Simulation summary

When MnNaCs₂H₆ (P-3m1) (-3% biaxial strain in the (0001) plane) is calculated with HSE, the net moment is 0.20 μB/atom.

We ran r²SCAN on TlU₂Se₆ (Immm) (+3.6% biaxial strain in the (001) plane, other dimensions held) (remark: doubtful: this method may have relaxed the cell to another structure than the given one) and found that its net moment is 0.55 μB/atom.

We ran GGA-PBEsol on GaMn₄C₂As (P-6m2) (at 3 GPa) and found that its net moment is 0.80 μB/atom.

When PtVS₃Se (Pm) (on the lattice of SnPtS3Se) is calculated with rev-vdW-DF2, the net moment is 0.18 μB/atom.

When Fe9Mo3Co2 (Amm2) (at 5 GPa) is calculated with GGA-PBEsol, the net moment is 1.39 μB/atom.

When Fe2IrAl3 (P4/mmm) is calculated with LAK, the net moment is 0.66 μB/atom.

As measured, MnB2 (P6/mmm) has a saturation moment per atom of 0.19 μB (per Mn atom, corrected for Mn3B4 impurity). When MnB₂ (P6/mmm) is calculated with LDA (remark: not the ground state), the net moment is 0.57 μB/atom.

We ran v2-sregTM on Ni₃Pt₂Ru₃Mn₂ (P4/mmm) (remark: doubtful) and found that its net moment is 0.81 μB/atom.

When VHfSe₂Te₂ (P-3m1) is calculated with PBEsol+SOC, the net moment is 0.20 μB/atom.

We ran AM05+SOC on Mn5Au (P-62m) and found that its net moment is 3.07 μB/atom.

When WFeSr₂Se₆ (Fm-3m) is calculated with AM05, the net moment is 0.40 μB/atom.

We ran PBE+U on In3Co3V2O14 (Cm) and found that its net moment is 0.18 μB/atom.

We ran LDA+U on Cu₄EuP₃ (P4/mmm) and found that its net moment is 0.86 μB/atom.

We ran GGA-PBEsol on Pd₅NiCo₆Fe₄ (P-1) and found that its net moment is 1.45 μB/atom.

When EuS2 (P21/c) is calculated with TM, the net moment is 2.06 μB/atom.

When Mo₂MnMgO₈ (P2) (+1% biaxial strain in the (010) plane) is calculated with HSE, the net moment is 0.42 μB/atom.

We ran r²SCAN on In₅Co₄Fe (P4/mmm) (remark: doubtful) and found that its net moment is 0.62 μB/atom.

When BaMnCO3F2 (P63/m) (spins ferromagnetic) is calculated with LDA, the net moment is 0.62 μB/atom.

When Sc2Fe2CSn2 (C2/m) (spins alternating (010) planes) is calculated with MVS, the net moment is 0.00 μB/atom.

We ran rVV10 on C₆H₂₃N₃NiO₇Se (P-1) and found that its net moment is 0.05 μB/atom.

We ran GGA-PBEsol on ZnGdSi (P-6m2) and found that its net moment is 2.41 μB/atom.

When Mn₂CdO₄ (Imma) is calculated with LDA, the net moment is 0.29 μB/atom.

When TiFe₂NiO₆ (R3) is calculated with optB88-vdW, the net moment is 0.40 μB/atom.

When EuBr₃ (Cmcm) is calculated with rev-vdW-DF2, the net moment is 1.51 μB/atom.

When MnRb₂I₄ (I4/mmm) is calculated with LDA (remark: not the ground state), the net moment is 0.71 μB/atom.

When IrCo6Pt (P-6m2) is calculated with LDA, the net moment is 1.17 μB/atom.

Experimentally, MnCo2Al (Fm-3m) has a saturation moment per atom of 0.99 μB (polycrystal, 5 K, SQUID magnetometry). We ran HSE12 on MnCo2Al (Fm-3m) and found that its net moment is 1.89 μB/atom.

We ran HSEsol on PdIr₃Sm₂Si₄ (P-4m2) and found that its net moment is 1.05 μB/atom.

When Sn₂Mn₂Lu (I4/mmm) (-1.5% biaxial strain in the (100) plane) is calculated with HSE (remark: not the ground state), the net moment is 0.00 μB/atom.

We ran rev-vdW-DF2+SOC on CrAs₂Se₆ (R3) and found that its net moment is 0.23 μB/atom.

We ran r2SCAN+SOC on RhCo4 (I4/m) and found that its net moment is 1.67 μB/atom.

We ran AK13 on ordered CdMnS₀.₅Se₁.₅ (P1) (-1.2% uniaxial strain along [001]) and found that its net moment is 0.00 μB/atom.